{"compound": "ordered W0.5Mo0.5", "space_group": "Imma, #74", "system": "uniaxial [010] strain of -2.4%", "method": "PBEsol", "calculated energy band gap [eV]": 0.00}
{"compound": "InB5N6", "space_group": "Amm2, #38", "method": "PBE+D3(BJ)", "calculated energy band gap [eV]": 0.27}
{"compound": "BaPbGe2O6", "space_group": "P4/mmm", "method": "PBE+U", "calculated energy band gap [eV]": 0.00}
{"compound": "TiBaO3", "space_group": "P4mm, #99", "system": "using the PbTiO3 cell parameters", "method": "GW (G₀W₀@PBEsol)", "calculated energy band gap [eV]": 3.74, "measured": "unstrained TiBaO3 (P4mm): band gap 3.4 eV (bulk)"}
{"compound": "ScCsRb2F6", "space_group": "I4/m, #87", "method": "HSE06", "calculated energy band gap [eV]": 8.03}
{"compound": "AlCrO2Cl2", "space_group": "Pmm2, #25", "system": "uniaxial [010] strain of -1.5%", "method": "rev-vdW-DF2", "calculated energy band gap [eV]": 0.88}
{"compound": "Al3Ta3N8", "space_group": "Pm", "method": "B3LYP", "calculated energy band gap [eV]": 3.48}
{"compound": "Al2LaNaAs2", "space_group": "Pm, #6", "method": "HSE06@PBE", "remark": "doubtful: the step to a band edge, which was taken from another method's bands, may not hold here", "calculated energy band gap [eV]": 0.53}
{"compound": "GaP", "space_group": "F-43m, #216", "system": "using the InP cell parameters", "method": "HSE06", "calculated energy band gap [eV]": 0.53, "measured": "unstrained GaP (phase not stated): band gap 2.35 eV (indirect, X valley, extrapolated to 0 K)"}
{"compound": "h-BN", "space_group": "P63/mmc", "method": "LDA", "calculated energy band gap [eV]": 3.39, "measured": "band gap 5.97 eV (hexagonal, single crystal)"}
{"compound": "Al3P2As", "space_group": "P3m1, #156", "system": "uniaxially strained by +1% along [0001], zero transverse strain", "method": "HSE06@PBE", "calculated energy band gap [eV]": 2.01}
{"compound": "LiMgP", "space_group": "P-62m, #189", "method": "HSEsol", "calculated energy band gap [eV]": 0.87, "measured": "LiMgP (F-43m): optical gap 2.43 eV (taken as a direct gap, at an unstated temperature)"}
{"compound": "rock-salt SrS", "method": "r2SCAN", "calculated energy band gap [eV]": 2.90, "measured": "band gap 4.1 eV"}
{"compound": "Al2BiLuO6", "space_group": "P4/mmm, #123", "system": "at a pressure of 10 GPa", "method": "HSE06@PBE", "calculated energy band gap [eV]": 4.55}
{"compound": "ZnCu2Ni", "space_group": "P4/mmm, #123", "system": "uniaxial [001] strain of +3%", "method": "PBE", "calculated energy band gap [eV]": 0.00}
{"compound": "LiOH", "space_group": "P4/nmm, #129", "method": "PBE0", "calculated energy band gap [eV]": 6.89}
{"compound": "ordered ZnS0.75Se0.25", "space_group": "P3m1, #156", "system": "uniaxial [11-20] strain of +1%", "method": "HSE06@PBE", "calculated energy band gap [eV]": 2.69}
{"compound": "AlInO3", "space_group": "R32, #155", "method": "HSEsol", "calculated energy band gap [eV]": 3.85}
{"compound": "BAl2N3", "space_group": "I-4m2, #119", "method": "PBE", "calculated energy band gap [eV]": 2.96}
{"compound": "PdK2C2", "space_group": "P-3m1, #164", "system": "using the Rb2PdC2 cell parameters", "method": "r2SCAN", "calculated energy band gap [eV]": 1.38, "measured": "PdK2C2 (P-3m1): optical gap 2.55 eV (at the absorption edge's inflection point, at an unstated temperature, by diffuse reflectance, on a powder)"}
{"compound": "calcite-type ScBO3", "method": "GW (G₀W₀@PBE)", "calculated energy band gap [eV]": 7.05}
{"compound": "TaSSe", "space_group": "P-6m2, #187", "system": "using the ReSSe cell parameters", "method": "LDA", "calculated energy band gap [eV]": 0.00, "measured": "unstrained TaSSe (1T, P-3m1): band gap 0 eV (a metal, no gap)"}
{"compound": "SiO2", "space_group": "P4_2/mnm, #136", "system": "using the GeO2 cell parameters", "method": "PBE0", "calculated energy band gap [eV]": 5.08, "measured": "unstrained SiO2 (quartz, P3121): band gap 9.0 eV (approximate)"}
{"compound": "AlGaInP3", "space_group": "P3m1, #156", "method": "PBE0", "calculated energy band gap [eV]": 2.71}
{"compound": "TiSrO3", "space_group": "Pm-3m, #221", "system": "using the SrHfO3 cell parameters", "method": "PBEsol", "calculated energy band gap [eV]": 1.50, "measured": "unstrained TiSrO3 (perovskite, Pm-3m): band gap 3.3 eV"}
{"compound": "ordered WSe1.5Te0.5", "space_group": "P-3m1, #164", "system": "P-3m1 chemical order, 24% hetero-pairs", "method": "LDA", "calculated energy band gap [eV]": 0.40}
{"compound": "ordered CdSe0.75S0.25", "space_group": "P-43m, #215", "system": "under biaxial strain of +1% in the (001) plane, other dimensions fixed", "method": "HSE06@PBE", "calculated energy band gap [eV]": 1.32}
{"compound": "ordered Sc0.5In0.5N", "space_group": "P4/mmm, #123", "system": "uniaxially strained by +3% along [001], zero transverse strain", "method": "GW (G₀W₀@PBE)", "calculated energy band gap [eV]": 0.89}
{"compound": "HfSi5C6", "space_group": "P3m1", "method": "HSE06", "calculated energy band gap [eV]": 1.68}
{"compound": "NbGaPb2O6", "space_group": "P4/mmm, #123", "method": "r2SCAN", "calculated energy band gap [eV]": 1.59}
{"compound": "Zn2NBr", "space_group": "Pnma, #62", "method": "HSE06@PBE", "calculated energy band gap [eV]": 3.07, "measured": "Zn2NBr (Pna21): band gap 3.28 eV"}
{"compound": "ordered Sc0.5Al0.5N", "space_group": "P4/mmm, #123", "method": "GW (G₀W₀@PBE)", "calculated energy band gap [eV]": 1.74}